First-principles data

Q: What does PBE0@PBE give for SiO2 (Fd-3m) (+1% biaxial strain in the (111) plane, other dimensions held)?
A: The theoretical lowest direct bandgap is 7.875 eV.
In experiments on unstrained SiO2 (P42/mnm), the optical gap is 8.75 eV (single crystal, 290 K, optical absorption threshold).

Q: What does PET-MAD-S 1.6 (machine-learned potential) give for rhombohedral Pb$_3$Si (R3m, #160)?
A: The wavenumber of the lowest-lying optical phonon at the Brillouin zone centre (negative if imaginary) is 24.31 1/cm.

Task: estimate the PBE+D3(BJ) result for orthorhombic tin monoxide (Pmn2$_1$, #31) (-1% axial strain in the [001] direction).
Answer: strain energy E$_s$ 0.178 meV atom⁻¹ and σ (uniaxial, tension positive) -0.135 GPa

Q: What does DFT (PBE) give for tetragonal MoAl$_2$ (I4$_1$/amd, #141)?
A: The atomic volume is 15.2 Å3/atom.

Task: estimate the DFT (r2SCAN) result for platinum.
Answer: incompressibility 272 GPa
As measured, it has a bulk modulus of 278.3 GPa (300 K).

Q: What does DFT (r2SCAN) give for ScTiN2 (P3m1)?
A: The theoretical electronic band gap is 0.00 eV.

Task: estimate the DFT (PBEsol) result for GeSi2N4 (P21/m) (-2.4% biaxial strain in the (001) plane).
Answer: lattice parameter a 7.579 Å, lattice parameter b 2.904 Å, c-axis lattice parameter 7.874 Å, crystal density 4.036 g/cm^3, mean nearest-neighbour distance 1.741 Å and minimum first-shell coordination distance d$_{min}$ of Si 1.725 Å

Task: estimate the optB88-vdW result for a two-dimensional (2D) nanosheet of Sn$_3$PbS$_2$Se$_2$ (biaxially strained in plane by -1.5%).
Answer: theoretical lowest direct bandgap 1.259 eV

Q: What does PET-OMAD-S (machine-learned potential) give for Al4N2AsSb (P-42m)?
A: The C$_{44}$ is 33.17 GPa, the Poisson's ratio (Hill) is 0.360, the aggregate compressional wave velocity V$_P$ is 5.840 km/s, the S-wave velocity of the polycrystalline material is 2.728 km/s and the Θ$_D$ (elastic) is 359.0 K.

Q: What does MACE-MPA-0 (machine-learned potential) give for rhombohedral SnSi$_4$C$_5$ (R3m, #160)?
A: The C$_{44}$ is 101.5 GPa.

Task: estimate the PBEsol+D3(BJ) result for ZnIn2GeO6 (P-6m2).
Answer: atomic volume 11.8 Å3/atom

Task: estimate the DFT (PBEsol) result for cubic In$_4$As$_3$P (P$\bar{4}$3m, #215).
Answer: atomic volume 28.0 Å3/atom